DFT results

formula	symmetry	case	experiment	functional	remark	result
VPtSe4	C2/m	+2.4% equibiaxial strain in (100), other strain components zero	-	PBE+D3(BJ)	-	density of states N(E) averaged over approximately E_F ± 0.2 eV 0.436 states/eV per atom; spin polarization P close to the Fermi level 64.36 %; highest spin magnetic moment among all atomic sites 1.359 μB; strain energy 11.03 meV/atom; mean in-plane normal stress in the tension-positive convention 3.537 GPa
HfRhGe	P-62m	at 2 GPa	-	LAK	-	density of states N(E) averaged over approximately E_F ± 0.2 eV 0.548 states/eV per atom
Pt	-	-	shear modulus = 60.8 GPa (fcc (A1)), Young's modulus = 172 GPa (293 K), C11 = 348.7 GPa (single crystal, 300 K, inelastic X-ray scattering), C12 = 251 GPa (fcc)	DFT-LDA	-	density of states N(E) averaged over approximately E_F ± 0.2 eV 1.742 states/eV per atom; avg. Fermi velocity v_F 4.422 10⁵ m/s; polycrystalline shear modulus in the Voigt-Reuss-Hill approximation 69.56 GPa; Hill-averaged Young's modulus 193.8 GPa; elastic stiffness c11 373.9 GPa; elastic stiffness c12 267.4 GPa
IrRh	Pmmm	[001] axis strained uniaxially by -0.5%	-	GGA-PBE	-	density of states N(E) averaged over approximately E_F ± 0.2 eV 1.161 states/eV per atom; strain energy 0.544 meV/atom; tension-positive uniaxial stress -2.481 GPa
CoPdSi2	P2_1	[100] axis strained uniaxially by +2.4%	-	DFT-LDA	-	density of states N(E) averaged over approximately E_F ± 0.2 eV 0.408 states/eV per atom; strain energy 3.122 meV/atom; tension-positive uniaxial stress 3.305 GPa
ScTaSnAs	Pmmn	-	-	DFT-LDA	-	density of states N(E) averaged over approximately E_F ± 0.2 eV 0.675 states/eV per atom
Zr2InC MAX phase	-	(0001)-plane biaxial strain: +1%	-	r²SCAN	doubtful: the average over energy may be far from the value at the Fermi level itself, and can even change the other way	density of states N(E) averaged over approximately E_F ± 0.2 eV 0.266 states/eV per atom
CdGaGeH	P3m1	-	-	GGA-PBE	-	density of states N(E) averaged over approximately E_F ± 0.2 eV 0.251 states/eV per atom; avg. Fermi velocity v_F 9.284 10⁵ m/s
RuCuAl4	Cmmm	(100)-plane biaxial strain: -1%	-	GGA-PBE	-	density of states N(E) averaged over approximately E_F ± 0.2 eV 0.318 states/eV per atom
Nb3V2N5	I4/mmm	-1.5% equibiaxial strain in (001), other strain components zero	-	GGA-PBEsol	-	density of states N(E) averaged over approximately E_F ± 0.2 eV 0.662 states/eV per atom; spin polarization P close to the Fermi level 16.24 %; highest spin magnetic moment among all atomic sites 0.651 μB; strain energy 11.85 meV/atom; mean in-plane normal stress in the tension-positive convention -13.09 GPa
CaCdPb	P-62m	uniaxial [1-100] strain of +2%, laterally clamped	-	GGA-PBEsol	-	density of states N(E) averaged over approximately E_F ± 0.2 eV 0.210 states/eV per atom; strain energy 2.070 meV/atom; tension-positive uniaxial stress 1.329 GPa
Ni2CuZn3	P4/mmm	+2% biaxial strain in the (110) plane, other dimensions held	-	GGA-PBEsol	-	density of states N(E) averaged over approximately E_F ± 0.2 eV 0.364 states/eV per atom; strain energy 9.212 meV/atom; mean in-plane normal stress in the tension-positive convention 6.162 GPa
CoCuIn2	P-6m2	at p = 6 GPa	-	GGA-PBEsol	-	density of states N(E) averaged over approximately E_F ± 0.2 eV 0.669 states/eV per atom; spin polarization P close to the Fermi level -28.60 %; highest spin magnetic moment among all atomic sites 0.667 μB
MoPt	P-6m2	-	-	GGA-PBEsol	-	density of states N(E) averaged over approximately E_F ± 0.2 eV 0.757 states/eV per atom; avg. Fermi velocity v_F 5.664 10⁵ m/s
MgTiCl3	Cmcm	at the lattice parameters of MgZrCl3	-	GGA-PBEsol	-	density of states N(E) averaged over approximately E_F ± 0.2 eV 0.620 states/eV per atom; spin polarization P close to the Fermi level 75.12 %; highest spin magnetic moment among all atomic sites 2.078 μB
rock-salt SiC	-	-	-	r²SCAN	-	density of states N(E) averaged over approximately E_F ± 0.2 eV 0.098 states/eV per atom; energy difference ΔE with respect to the R3m phase 823.4 meV/atom
ZrAu2	I4/mmm	-	-	DFT-LDA	-	density of states N(E) averaged over approximately E_F ± 0.2 eV 0.552 states/eV per atom; avg. Fermi velocity v_F 2.517 10⁵ m/s
TiMoRu3Co3	P4mm	-	-	WC	-	density of states N(E) averaged over approximately E_F ± 0.2 eV 1.168 states/eV per atom
rock-salt CrN	Fm-3m	-	ordered moment = 2.4 μB (for Cr, in the orthorhombic phase below the Néel point, by neutron diffraction)	MS2	not the ground state	density of states N(E) averaged over approximately E_F ± 0.2 eV 0.308 states/eV per atom; avg. Fermi velocity v_F 2.632 10⁵ m/s; spin polarization P close to the Fermi level 67.89 %; highest spin magnetic moment among all atomic sites 2.741 μB
ordered HgGa0.5Al0.5O2	P2/m	at p = 7.5 GPa	-	GGA-PBE	-	density of states N(E) averaged over approximately E_F ± 0.2 eV 0.424 states/eV per atom
Ag	-	-	shear modulus = 30.3 GPa (293 K, isotropic aggregate), Young's modulus = 82.7 GPa (293 K, isotropic aggregate), C11 = 120 GPa (fcc, single crystal, 298 K), C12 = 93.4 GPa (fcc, 298 K)	GGA-PBE	-	density of states N(E) averaged over approximately E_F ± 0.2 eV 0.275 states/eV per atom; avg. Fermi velocity v_F 13.92 10⁵ m/s; polycrystalline shear modulus in the Voigt-Reuss-Hill approximation 27.59 GPa; Hill-averaged Young's modulus 75.21 GPa; elastic stiffness c11 111.2 GPa; elastic stiffness c12 81.52 GPa
SnPt2Se6	P-3m1	+3% equibiaxial strain in (0001), other strain components zero	-	optB88-vdW	-	density of states N(E) averaged over approximately E_F ± 0.2 eV 0.120 states/eV per atom
InAlPSb	P3m1	+2% biaxial strain in the (10-10) plane, other dimensions held	-	GGA-PBE	-	density of states N(E) averaged over approximately E_F ± 0.2 eV 0.087 states/eV per atom; strain energy 8.266 meV/atom; mean in-plane normal stress in the tension-positive convention 2.265 GPa
PbSi2CGe2	P3m1	-1.6% biaxial strain in the (0001) plane	-	rVV10	-	density of states N(E) averaged over approximately E_F ± 0.2 eV 0.290 states/eV per atom; mean in-plane normal stress in the tension-positive convention -2.130 GPa